Relaxed structures from a DFT study of interstitial Ti in Sb2S3 (Pnma)

They can include metastable forms and reference structures, such as a clean host or a free molecule. Learned potentials proposed many of the starting structures, and made any amorphous part.

A periodic cell (S36Sb24Ti, charge -1, atomic moments summing to 0.7 μB), relaxed in r2SCAN+rVV10:
61
Lattice="0 0 -11.2231 0 -11.4668 0 -11.522 0 0" pbc="T T T"
S -11.516 -4.435 -11.112
Sb -5.721 -6.911 -10.574
Sb -9.595 -6.862 -10.529
Sb -1.852 -6.845 -10.528
S -5.759 -1.483 -10.179
S -9.604 -1.451 -10.084
S -1.923 -1.434 -10.062
S -5.741 -9.172 -9.577
S -1.921 -9.177 -9.56
S -9.568 -9.178 -9.547
S -3.825 -6.25 -8.768
S -7.642 -6.245 -8.776
Sb -7.643 -2.664 -8.786
Sb -3.86 -2.653 -8.811
Sb 0 -2.739 -8.842
S -11.499 -6.363 -8.718
S -11.514 -0.578 -7.452
S -7.608 -0.55 -7.434
S -3.886 -0.547 -7.442
Sb -11.479 -8.449 -7.318
Sb -7.612 -8.293 -7.308
Sb -3.825 -8.299 -7.311
S -1.976 -3.45 -6.754
S -9.507 -3.44 -6.749
S -5.748 -3.486 -6.646
S -9.569 -7.275 -6.038
S -1.856 -7.283 -6.028
S -5.709 -7.198 -6.002
Sb -9.56 -1.202 -5.694
Sb -1.937 -1.203 -5.728
Sb -5.742 -1.22 -5.63
Sb -11.497 -4.757 -5.02
Sb -7.654 -4.62 -4.684
Sb -3.793 -4.617 -4.72
S -7.709 -10.014 -4.633
S -3.853 -10.015 -4.628
S -0.027 -10.035 -4.63
S -11.505 -2.361 -4.101
S -3.778 -2.288 -3.969
S -7.688 -2.289 -3.941
Sb -9.617 -8.83 -3.478
Sb -1.934 -8.821 -3.484
Sb -5.771 -8.882 -3.376
S -1.681 -5.204 -3.168
S -9.83 -5.22 -3.146
S -5.711 -5.155 -3.058
Ti -0.006 -3.698 -2.005
S -9.621 -10.854 -1.87
S -5.746 -10.948 -1.897
S -1.872 -10.854 -1.862
Sb -5.725 -2.999 -1.194
Sb -9.042 -2.307 -1.175
Sb -2.473 -2.303 -1.189
S -7.657 -8.013 -1.103
S -3.824 -8.017 -1.119
S -11.496 -7.963 -1.043
S -7.684 -4.284 -0.3
S -3.775 -4.287 -0.267
Sb -7.672 -10.317 -0.169
Sb -3.82 -10.31 -0.171
Sb -11.516 -10.223 -0.053

A periodic cell (S36Sb24Ti, charge -3, atomic moments summing to 0.7 μB), relaxed in r2SCAN+rVV10:
61
Lattice="0 0 -11.2231 0 -11.4668 0 -11.522 0 0" pbc="T T T"
S -11.495 -4.388 -11.037
Sb -9.68 -6.859 -10.603
Sb -5.791 -6.921 -10.639
Sb -1.904 -6.857 -10.583
S -5.778 -1.29 -10.362
S -9.724 -1.302 -10.084
S -1.814 -1.316 -10.031
S -5.798 -9.184 -9.66
S -9.619 -9.185 -9.624
S -1.972 -9.179 -9.615
Sb -7.274 -2.81 -8.958
Sb -4.32 -2.807 -8.911
Sb -11.503 -2.644 -8.939
S -0.017 -6.39 -8.778
S -7.694 -6.266 -8.841
S -3.887 -6.27 -8.84
Sb -0.006 -8.466 -7.355
Sb -3.872 -8.319 -7.355
Sb -7.658 -8.308 -7.348
S -7.517 -0.7 -7.348
S -4.059 -0.714 -7.337
S -11.484 -0.588 -7.337
S -9.459 -3.586 -6.579
S -2.041 -3.568 -6.633
S -5.79 -3.639 -6.205
S -9.617 -7.245 -6.115
S -5.763 -7.174 -6.069
S -1.918 -7.247 -6.123
Sb -9.529 -1.289 -5.716
Sb -2.01 -1.314 -5.69
Sb -5.785 -1.251 -5.488
Sb -0.001 -4.726 -4.991
S -7.763 -9.93 -4.67
S -3.883 -9.945 -4.678
S -0.059 -9.939 -4.668
Sb -7.712 -4.64 -4.597
Sb -3.813 -4.64 -4.622
S -0.011 -2.363 -4.027
S -3.727 -2.324 -3.811
S -7.765 -2.361 -3.723
Sb -9.674 -8.708 -3.498
Sb -1.971 -8.741 -3.502
Sb -5.825 -8.816 -3.435
S -1.685 -5.216 -3.051
S -9.89 -5.238 -3.034
S -5.709 -5.218 -2.897
S -5.785 -10.924 -1.997
S -9.683 -10.805 -1.978
S -1.926 -10.815 -1.964
Ti -0.028 -3.716 -1.978
Sb -5.703 -3.016 -1.399
S -7.706 -8.021 -1.19
S -3.868 -8.012 -1.17
S -0.03 -7.955 -1.104
Sb -9.153 -2.18 -1.123
Sb -2.387 -2.208 -1.051
Sb -7.752 -10.373 -0.287
Sb -3.868 -10.345 -0.257
S -3.829 -4.19 -0.198
S -7.652 -4.121 -0.238
Sb -0.033 -10.261 -0.095

A periodic cell (S36Sb24Ti, charge -3, atomic moments summing to 0.7 μB), relaxed in r2SCAN+rVV10:
61
Lattice="0 0 -11.2231 0 -11.4668 0 -11.522 0 0" pbc="T T T"
Sb -7.704 -10.204 -11.082
Sb -1.916 -6.722 -10.593
Sb -5.722 -6.805 -10.267
S -9.675 -1.546 -10.268
S -5.798 -1.532 -10.27
S -1.971 -1.547 -10.264
Sb -9.63 -6.821 -10.234
S -1.94 -9.096 -9.643
S -5.645 -9.113 -9.413
S -9.662 -9.082 -9.318
Sb -3.885 -2.756 -9.116
Sb -0.061 -2.781 -9.102
Sb -7.74 -2.671 -9.038
S -3.613 -6.249 -8.664
S -0.288 -6.241 -8.651
S -7.616 -6.21 -8.519
Ti -1.953 -7.761 -7.599
S -3.828 -0.696 -7.572
S -0.086 -0.705 -7.588
S -7.715 -0.564 -7.614
Sb -7.616 -8.382 -7.078
S -5.794 -3.461 -6.761
S -9.623 -3.449 -6.78
Sb -11.09 -9.278 -6.739
Sb -4.298 -9.286 -6.668
S -1.947 -3.535 -6.678
S -9.585 -7.335 -5.907
S -5.729 -7.284 -5.853
Sb -9.665 -1.092 -5.899
Sb -5.783 -1.122 -5.873
Sb -1.951 -1.214 -5.69
S -1.962 -7.07 -5.431
Sb -3.827 -4.623 -4.964
Sb -0.087 -4.614 -4.968
Sb -7.711 -4.548 -5.005
S -7.718 -10.168 -4.763
S -0.142 -10.158 -4.485
S -3.745 -10.164 -4.409
S -7.706 -2.28 -4.045
S -3.883 -2.287 -4.001
S -0.014 -2.287 -4.014
Sb -9.198 -8.676 -3.375
Sb -1.919 -8.813 -3.34
Sb -6.246 -8.685 -3.325
S -9.594 -5.184 -3.201
S -5.809 -5.172 -3.196
S -1.943 -5.077 -3.155
S -1.873 -10.87 -1.724
S -9.438 -10.754 -1.729
S -5.984 -10.748 -1.727
Sb -9.577 -3.149 -1.726
Sb -5.796 -3.128 -1.739
Sb -1.921 -2.999 -1.719
S -11.376 -7.876 -0.968
S -3.961 -7.898 -1.031
S -7.699 -7.829 -0.594
S -7.68 -4.28 -0.45
S -3.835 -4.214 -0.51
S -0.017 -4.229 -0.508
Sb -11.458 -10.178 -0.117
Sb -3.938 -10.149 -0.087
